Y2Ir3Zn (R-3m), neutral O interstitial, 24-atom cell, from the pure elements | DFT-PBEsol | defect formation enthalpy ΔHf: -1.68 eV
Cd3Hg2Te5 (Cm), neutral Hg vacancy defect (site 1 of 2), pure-element reservoirs, 30-atom supercell | PET-OMat-S+D3(BJ) (machine-learned potential) | defect formation enthalpy ΔHf: 1.49 eV
CdMg3O4 (Pmn21), Ga replacing Mg (site 1 of 2), 1 in every 12 substituted | hybrid DFT (HSE06) (remark: doubtful: it includes the strain energy of another functional's geometry) | substitutional energy: 2.48 eV
CdPb2SeTe2 (110) surface (C2/m), 8.3 Å slab | DFT (r2SCAN) | electron affinity (EA): 3.44 eV
AsIn2Sb (100) surface (C2/m), 13.5 Å slab | DFT-PBEsol | calculated E_gap: 0.00 eV; vs experiment: InAs0.50Sb0.50 (alloy, zinc blende, F-43m): band gap 0.11 eV (film, 5 K, magneto-infrared transmission)
Ga2Pt2Rh (P-3m1) | DFT (r2SCAN) | formation energy per atom: -0.60 eV atom⁻¹
Mg14NiSn (Amm2), neutral Mg vacancy defect (site 1 of 7), calculated in a cell of 32 atoms | DFT (r2SCAN) | mean outward NN displacement Δr around the defect: -0.030 angstrom | maximum atomic displacement in the host lattice: 0.058 angstrom
Cu3RuY4 (110) surface (P4/mmm), 7.2 Å slab | DFT-PBEsol | workfunction: 3.44 eV
HfO4W (100) surface (P4/nmm), 7.1 Å slab | vdW-DF-cx (remark: doubtful: it includes the strain energy of another functional's geometry) | surface energy per unit area: 1.42 J/m²
AuPt2Sn4, (0001)-cut slab, thickness ≈ 9 Å, indices referred to the ordered cell | WC | DOS within ~0.2 eV of EF: 0.615 states/eV per atom
AgAl4Cu3Pt2Rh2Ti4 (I-42m) | PET-OMat-S (machine-learned potential) | volume per atom: 14.7 Å³/atom
Mo2S3Te (P2/m), sheet, 1 layer | r2SCAN+D3(BJ)+SOC (remark: doubtful: it includes the strain energy of another functional's geometry) | formation energy per atom: -0.76 eV atom⁻¹
Al3GaIn6P10 (Pm) | DFT (r2SCAN) | harmonic average of the effective mass of holes over crystal directions: 0.258 m0 | formation energy referenced to the R3m phases of In3Al2P5 and In3Ga2P5: 0.282 meV/atom
Br2IK (11-20) surface (R-3m), 7.9 Å slab | HISS | ionization potential (IP): 6.86 eV
AlGaLaZn2 (Imm2) | DFT (r2SCAN) | a: 4.241 angstrom | unit-cell parameter b: 4.258 angstrom | cell parameter along the c axis: 10.87 angstrom | crystallographic density Dx: 6.200 g/cc | mean NN distance: 2.667 angstrom | shortest interatomic distance: 2.494 angstrom
AlCoLiTa (F-43m), neutral Al vacancy defect, calculated in a cell of 32 atoms | PBEsol+DMFT | maximum dynamically screened moment of a d shell in the paramagnetic state: 0.021 μB | largest unscreened (instantaneous) d-shell local moment: 1.323 μB
Fe10Si, (100)-cut slab, approx. thickness 10 Å, Co instead of the outermost Fe | hybrid DFT (HSE06) | workfunction: 4.12 eV
AsBa3Na3Sb2 (P-62m) | revTPSS | harmonic average of the effective mass of holes over crystal directions: 0.261 m0
Bi2Nb9S16 (Cm), short dopant–dopant distance | HSE06+D3(BJ) (remark: doubtful: it includes the strain energy of another functional's geometry) | E_int of the pair (< 0 for attraction): 0.275 eV
BCuSTe (I212121) | SOGGA | harmonic average of the effective mass of holes over crystal directions: 0.278 m0
N5Nb2Ti2Zr (I4mm) | PET-OMAD-S (machine-learned potential) | K0: 271 GPa
Mg4Cu5Zn (P4/mmm), (110) surface, 4.4 Å film | DFT (r2SCAN) | workfunction: 3.57 eV
CaNi4Si2 (001) surface (P42/mnm), 5.4 Å slab | SCAN+rVV10 | calculated E_gap: 0.00 eV
CoCr3, (001)-cut slab, film thickness ~8 Å, {110}-oriented with respect to the parent cubic axes | PBEsol+DMFT | maximum dynamically screened moment of a d shell in the paramagnetic state: 1.668 μB | largest unscreened (instantaneous) d-shell local moment: 2.691 μB | mass enhancement m*/m: 2.220
LaOS (Cmce) | r2SCAN+D4 | calculated E_gap: 1.86 eV; vs experiment: optical gap 2.56 eV (the onset of absorption within the sulphur pairs, at an unstated temperature, by diffuse reflectance, on a powder)
germanium (Ge) (R-3m) | LDA (VWN) (remark: doubtful: the k-mesh, or the interpolation on it, may be too coarse) | DOS within ~0.4 eV of EF: 0.554 states/eV per atom
Tl3SeF (P21/m) | DFT-PBEsol (remark: without LO-TO splitting) | top zone-centre optical mode: 229 cm-1
C3Hf6N5Zr2 (Cm) | DFT (r2SCAN) | DOS within ~0.4 eV of EF: 0.237 states/eV per atom
CaCu2Mg5 (010) surface (Immm), 12.3 Å slab | DFT (LDA) | workfunction: 3.50 eV
Ti3AgS6 (P-31c), neutral Ti interstitial, 40-atom cell | DFT (LDA) | DOS within ~0.4 eV of EF: 0.571 states/eV per atom
AsBa2GaPd6 (11-20) surface (R-3m), 9.9 Å slab | DFT (r2SCAN) | workfunction: 3.79 eV
CdF6LiRb2 (Fm-3m), neutral Li on the Cd site, calculated in a cell of 40 atoms | DFT-PBEsol (remark: doubtful: the average over energy may be far from the value at the Fermi level itself, and can even change the other way) | DOS within ~0.4 eV of EF: 0.929 states/eV per atom